First-principles data

Crystal	Space group	Case	Method	Remark	Result	observed
ZnCu6Ni	No. 123	-	DFT (PBEsol)	-	N(E) within ~0.2 eV of EF 0.352 states/eV per atom; arithmetic mean of the Voigt and Reuss shear moduli 61.43 GPa; Hill Young's modulus EH 164.3 GPa; second-order elastic constant C11 273.6 GPa; second-order elastic constant C12 82.07 GPa; second-order elastic constant C13 147.4 GPa	-
corundum V2O3	-	(11-20) plane strained biaxially by -1%	r2SCAN meta-GGA	doubtful	atomic volume 10.0 A^3/atom	unstrained V2O3 (R-3c): volume = 9.88 Å³/atom (diffraction)
AgNiBa2N	No. 123	-	HSE06 hybrid DFT	without LO-TO splitting	highest optical phonon frequency at Γ 684 cm^-1	-
HfCu4Al3	P4/mmm	-	HSE06 hybrid DFT	-	N(E) within ~0.2 eV of EF 0.242 states/eV per atom	-
ordered Pd3In1.5Ga0.5Mg	No. 65	-	SOGGA11	-	N(E) within ~0.4 eV of EF 0.401 states/eV per atom	-
Ni6GeSi2	P-62m	-	SevenNet-0 (machine-learned potential)	without LO-TO splitting	highest optical phonon frequency at Γ 349 cm^-1	-
CaAuZn2Sn	Fmm2	-	HISS+SOC	-	calculated bandgap 0.00 eV	-
V2HfS3Se3	No. 156	cell parameters taken from HfSn2S3Se3	rVV10	-	N(E) within ~0.2 eV of EF 0.822 states/eV per atom; degree of spin polarisation around EF 85.98 %; largest on-site spin moment 1.412 μ_B	-
hcp Co	No. 194	-	WC	-	magnetic moment per atom 1.56 μB per atom	saturation moment per atom = 1.7 μB (0 K)
IrMo2Si3	No. 123	-	DFT (PBEsol)	-	N(E) within ~0.2 eV of EF 0.610 states/eV per atom; arithmetic mean of the Voigt and Reuss shear moduli 63.18 GPa; Hill Young's modulus EH 174.5 GPa; second-order elastic constant C11 304.1 GPa; second-order elastic constant C12 235.8 GPa; second-order elastic constant C13 190.1 GPa	-
IrRuTiMg	No. 216	(111) plane strained biaxially by -1%	DFT-LDA	-	N(E) within ~0.2 eV of EF 0.703 states/eV per atom; mean Fermi velocity ⟨vF⟩ 4.419 10⁵ m/s	-
BiIn4Sb3S4	No. 1	-	r2SCAN+D3(BJ)	-	conduction-band effective mass 0.19 m_0	-
MoSi2-type AlAu2	-	(110) plane strained biaxially by +3%	DFT-LDA	doubtful	elastic strain energy 13.45 meV atom⁻¹	-
FeO4	I-42m	at 6 GPa	PET-OMat-S+D3(BJ) (machine-learned potential)	-	minimum optical phonon frequency ω_min at the Γ point (imaginary modes negative) 56.98 cm^-1	-
AlAs	P42/mnm	-	GW (G0W0@LDA)	-	calculated minimum direct energy gap 2.054 eV	AlAs (zincblende, F-43m): smallest direct gap = 3.02 eV (300 K)
SnScBa2O6	No. 225	-	DFT (PBEsol)	-	E_form -2.60 eV per atom	-
ZrCaSb	No. 129	-	r2SCAN meta-GGA	-	N(E) within ~0.2 eV of EF 0.306 states/eV per atom; unscreened plasma energy averaged over polarisation directions 2.647 eV; Drude ħω_p (ab-plane component) 3.221 eV; ρ × λ (directional average) 36.42 10⁻¹⁶ Ω m²; ρλ perpendicular to the c-axis 24.61 10⁻¹⁶ Ω m²	-
GeTiO4	No. 65	-	r2SCAN meta-GGA	without LO-TO splitting	highest optical phonon frequency at Γ 826 cm^-1	-
CaSe	No. 160	-	r2SCAN meta-GGA	without LO-TO splitting	highest optical phonon frequency at Γ 270 cm^-1	CaSe (Fm-3m): highest zone-centre phonon = 168 cm⁻¹ (single crystal, infrared reflection)
SnMgP2O8	No. 12	-	PET-OMAD-S (machine-learned potential)	-	atomic volume 11.5 A^3/atom	-
BaIr2As2	I4/mmm	-	rev-vdW-DF2	without LO-TO splitting	highest optical phonon frequency at Γ 253 cm^-1	-
HfLuGe4	No. 6	-	r2SCAN meta-GGA	-	unit-cell parameter a 3.849 Å; lattice constant b 3.776 Å; lattice constant c 8.003 Å; calculated density 9.471 g/cm^3; mean nearest-neighbor separation 2.683 Å; lattice parameter β (conventional cell) 103.9 deg	-
LiH3N3C3O3Cl	No. 160	-	r2SCAN meta-GGA	-	total (electronic + ionic) dielectric constant 4.2	-
BaCaZnCd	F-43m	-	vdW-DF-cx	-	atomic volume 30.0 A^3/atom	-
MgZnSe2	Pmma	-	r2SCAN meta-GGA	-	E_form -1.05 eV per atom	-
SnPb5S2Te4	No. 6	(100) plane strained biaxially by -1.2%	PET-OMAD-S (machine-learned potential)	-	atomic volume 30.0 A^3/atom	-
Si4C3Ge	No. 25	(001) plane strained biaxially by -1%	r2SCAN meta-GGA	doubtful	elastic strain energy 2.435 meV atom⁻¹	-
Au2Sc2Sr3O5Se2	No. 139	-	DFT (PBEsol)	without LO-TO splitting	highest optical phonon frequency at Γ 741 cm^-1	-
SnLa4Se3	No. 139	+1.6% strain along [100], no Poisson relaxation	HISS	-	N(E) within ~0.2 eV of EF 0.335 states/eV per atom; elastic strain energy 3.622 meV atom⁻¹; σ (uniaxial, tension positive) 2.338 GPa	-
SrCa4CdSe6	C2/m	-2.4% biaxial strain in the (010) plane	DFT-LDA	-	calculated bandgap 1.72 eV	-
Sn2Au2InPd	No. 160	-	MACE-MPA-0 (machine-learned potential)	-	arithmetic mean of the Voigt and Reuss shear moduli 5.16 GPa; Hill Young's modulus EH 15.06 GPa; second-order elastic constant C11 74.13 GPa; second-order elastic constant C12 64.80 GPa; second-order elastic constant C13 53.48 GPa; second-order elastic constant C33 67.83 GPa	-
Ni3Nb	No. 59	+2% [010] uniaxial strain	r2SCAN meta-GGA	-	calculated bandgap 0.00 eV	-